Computed values

| crystal | space group | system | theory | remark | result | experimental value |
|---|---|---|---|---|---|---|
| indium gallium selenide InGaSe2 | P4/mmm | - | MACE-MPA-0 (machine-learned potential) | - | elastic modulus C44 17.73 GPa; isotropic Poisson ratio (VRH) 0.301; longitudinal wave speed c_L in a polycrystal 3.643 km/s; polycrystalline transverse sound velocity 1.944 km/s; elastic-constant Debye temperature T_D 224.0 K | - |
| Mg-La compound Mg2La | P63/mmc | - | TPSS | - | D(E) averaged from about 0.2 eV below to about 0.2 eV above E_F 0.942 states/eV per atom | - |
| Cs2ScTa2O8 | P4/mmm | - | SevenNet-0 (machine-learned potential) | - | ΔH_f -2.40 eV per atom | - |
| Hf3Se2Te6W | P3m1 | on the lattice of WMo3Se2Te6 | rev-vdW-DF2 | - | mean nearest-neighbour distance 2.769 Å; mean Hf-site bond distance (CN = 6) 2.786 Å | - |
| tetragonal perovskite O3PbV | - | +2.25% biaxial strain in the (001) plane, other dimensions held | DFT (PBE) | - | net spin moment 0.00 μB/atom | - |
| CuSnO2 | P4mm | - | rev-vdW-DF2 | doubtful | D(E) averaged from about 0.2 eV below to about 0.2 eV above E_F 0.362 states/eV per atom | - |
| lithium gallium hydride Li4GaH4 | I4/m | - | PET-OMat-S (machine-learned potential) | - | bulk modulus 34 GPa | - |
| LaNbO8TaY | P2 | -0.75% biaxial strain in the (001) plane | DFT (PBEsol) | - | mean atomic volume 12.7 Å³ per atom | - |
| manganese cobalt sulfide MnCoS | F-43m | - | revPBE | - | net spin moment 1.33 μB/atom | - |
| SnSi3C4 | P-43m | +1% biaxial strain in the (111) plane | PBE0@PBE | - | theoretical band gap 3.08 eV | - |
| strontium zinc arsenide SrZn2As2 | P-3m1 | - | PET-OMAD-S (machine-learned potential) | - | mean atomic volume 21.8 Å³ per atom | - |
| hexagonal close-packed nickel | - | -2.4% biaxial strain in the (11-20) plane | DFT (r2SCAN) | - | mean atomic volume 10.3 Å³ per atom | unstrained Ni (Fm-3m): volume 10.94 Å³/atom (diffraction) |
| Sr2IrCoO6 | I4/m | - | DFT (LDA) | doubtful: it includes the strain energy of another functional's geometry | ΔH_f -2.01 eV per atom | - |
| Bi3InSeSTe4 | - | sheet | PBE0@PBE | - | theoretical band gap 1.82 eV | - |
| rutile (titanium dioxide) | - | +2% uniaxial strain along [100] | PET-OMat-S (machine-learned potential) | - | strain energy E_s 2.073 meV per atom; applied uniaxial stress (σ > 0 for tension) 3.282 GPa | - |
| cobalt zinc oxide CoZnO2 | P3m1 | - | rigid-ion Morse (force field) | not the ground state | elastic modulus C44 41.37 GPa | - |
| tungsten titanium ruthenium oxide WTiRu2O8 | P2/m | - | DFT (r2SCAN) | - | shortest Ti–neighbor distance in the first coordination shell 1.928 Å; maximum first-shell Ti–neighbour separation r_max 1.997 Å | - |
| cubic zirconium nitride | - | - | vdW-DF-cx | - | mean atomic volume 11.9 Å³ per atom | volume 11.99 Å³/atom (diffraction) |
| NaInSe2 | R-3m | - | MACE-MPA-0 (machine-learned potential) | - | ΔH_f -0.82 eV per atom | - |
| TiTaO4 | P-4m2 | at 4.5 GPa | DFT (PBEsol) | - | mean atomic volume 9.8 Å³ per atom | - |
| L10 iron palladium | - | spins alternating (110) planes | DFT (PBEsol) | - | calculated density 10.22 g/cm^3; mean nearest-neighbour distance 2.616 Å | - |
| HfS2Se2Ti | P3m1 | - | PBE+D3(BJ) | - | mean atomic volume 21.2 Å³ per atom | - |
| O4SiSn | Pc | +2% biaxial strain in the (001) plane | rigid-ion Morse (force field) | doubtful: it relaxed to a cell whose proportions differ from the given one's by over 8% | mean atomic volume 16.9 Å³ per atom | - |
| Br2CaIRb | Pmma | - | AM05 | - | mean atomic volume 38.8 Å³ per atom | - |